Calculations on CrTiN2 (P4/mmm) (+1.2% axial strain in the [001] direction) with MACE-MPA-0 (machine-learned potential) yield a cell volume per atom of 8.9 A^3/atom. Calculations on PdMn (P4/mmm) with PET-OMat-S (machine-learned potential) (remark: doubtful: it relaxed to a cell whose proportions differ from the given one's by over 8%) yield a cell volume per atom of 15.2 A^3/atom. In the lab, it shows a volume of 14.84 Å³/atom (diffraction). Calculations on HfZrSi2O8 (C222) with r2SCAN yield a density ρ of 5.561 g/cm^3, an average nearest-neighbor distance of 1.826 Å, a lattice parameter a of 5.259 Å, a unit cell dimension b of 9.800 Å, a cell length c of 5.260 Å and an average distance from the Si site to its 6 nearest neighbors of 1.832 Å. With PBEsol, we obtain for WGeSi (I4mm) (+2.25% shear deformation between [100] and [001]) a mean density of states in a window of roughly ±0.2 eV centred on EF of 0.166 states/eV per atom, a mean Fermi velocity ⟨vF⟩ of 4.928 10⁵ m/s, an E_strain of 4.123 meV per atom and a σ_shear of 4.124 GPa. Calculations on Na2TaNbO6 (R3) with PBEsol yield an effective mass of electrons of 0.71 m_e. With PET-OMAD-S (machine-learned potential), we obtain for Nb3NiZn (I4mm) (-1.6% axial strain in the [100] direction) a cell volume per atom of 15.4 A^3/atom. With PBE, we obtain for GaAl2Sb3 (Imm2) (+2% axial strain along [010] at fixed cross-section) an effective mass of electrons of 0.04 m_e. Calculations on NiPdRh4S8 (F-43m) ((001) in-plane biaxial strain of -2.4%) with PBE yield a mean density of states in a window of roughly ±0.4 eV centred on EF of 0.602 states/eV per atom, an E_strain of 9.769 meV per atom and an avg. in-plane stress (+ = tension) of -3.684 GPa. Calculations on PtAgCuIn (Pmmm) with LAK (remark: doubtful: it includes the strain energy of another functional's geometry) yield a formation enthalpy of -0.13 eV per atom. With PET-OMat-S (machine-learned potential), we obtain for VNbC (P2/m) a formation enthalpy of -0.47 eV per atom. Calculations on ZnSbBiO (P4/nmm) (external pressure of 3 GPa) with r2SCAN yield a lattice parameter a of 3.970 Å, a cell length c of 9.911 Å, a density ρ of 8.762 g/cm^3, an average nearest-neighbor distance of 2.533 Å and an average distance from the Bi site to its 4 nearest neighbors of 2.774 Å. Calculations on cubic AlF3 ((001) in-plane biaxial strain of +1%) with r²SCAN+D3(BJ) yield a computed Eg^dir of 9.241 eV. In experiments on unstrained AlF3 (R-3c), the band gap is 11.0 eV (approximate value). With PET-OMat-S (machine-learned potential), we obtain for Pb3Zn3S2Se4 (P4mm) a formation enthalpy of -0.40 eV per atom. Calculations on Pb4SSeTe2 (C2/m) (+1.5% axial strain in the [100] direction) with LDA yield a longest S–X distance (X = first-shell neighbor) of 2.967 Å and a mean lateral strain ε_lat of -0.511 %. Calculations on HfCrCN (P3m1) with PBEsol yield a cell volume per atom of 10.0 A^3/atom. Calculations on HgZnIn4O8 (F-43m) with SevenNet-0 (machine-learned potential) (remark: without LO-TO splitting) yield a maximum zone-center phonon frequency (no LO-TO splitting) of 562 cm^-1. Calculations on SrHfS3 (P4mm) with GW (G₀W₀@PBE) yield a computed band-gap energy of 1.51 eV. With MACE-MPA-0 (machine-learned potential), we obtain for Tl2ClI (Amm2) (-1.5% axial strain in the [100] direction) a lowest q = 0 optical phonon frequency ν_opt (minus sign if imaginary) of -34.24 cm^-1. With HSE06, we obtain for InGa2AlP4 (P-4m2) a computed Eg^dir of 2.135 eV. With PBE+D3(BJ), we obtain for LiAlO2 (R3m) (external pressure of 4.5 GPa) a computed band-gap energy of 5.94 eV. Calculations on Sr2Ni7Cd3O14 (C2/m) with PBE+U yield a formation enthalpy of -1.26 eV per atom. Calculations on ZrWN2 (P-6m2) with PBE yield a cell volume per atom of 11.0 A^3/atom. Calculations on RuNiAl3 (I4mm) ((110) in-plane biaxial strain of +1%) with PBE yield a cell volume per atom of 13.6 A^3/atom. Calculations on a free-standing 2D crystal of GeSe (with the lattice vectors of GeTe) with LAK yield an ionization potential of 5.35 eV. Calculations on CsCl-type YZn with PBE yield a cell volume per atom of 23.1 A^3/atom. As measured, it has a volume of 22.56 Å³/atom (diffraction). Calculations on Pb2TiSnO6 (I4mm) (+1% uniaxial strain along [100]) with SevenNet-l3i5 (machine-learned potential) yield an E_strain of 0.780 meV per atom and a uniaxial tensile stress (negative in compression) of 1.864 GPa. With PBEsol, we obtain for a free-standing 2D crystal of CoBr2 (uniaxial ε = +0.8% along the shortest lattice translation) a computed band-gap energy of 0.00 eV. With LDA, we obtain for hexagonal FeTe (P63/mmc) a formation enthalpy of 0.03 eV per atom. With PBE+D3(BJ), we obtain for K2PbSiO4 (Pmmm) a mean density of states in a window of roughly ±0.2 eV centred on EF of 0.256 states/eV per atom. Calculations on Tl2Y2S3O (Pm) (+2% equibiaxial strain in (001), other strain components zero) with r²SCAN+rVV10 yield a directional harmonic mean hole mass ⟨1/mh*⟩⁻¹ of 0.446 m_e. With PBE, we obtain for Ba2HfPbO6 (P4/mmm) (with the lattice vectors of Ba2TiPbO6) an average nearest-neighbor distance of 2.248 Å and an average distance from the Hf site to its 6 nearest neighbors of 2.076 Å. Calculations on FeCo7 (Cmm2) (+1% axial strain in the [010] direction) with EAM (force field) yield a cell volume per atom of 11.2 A^3/atom.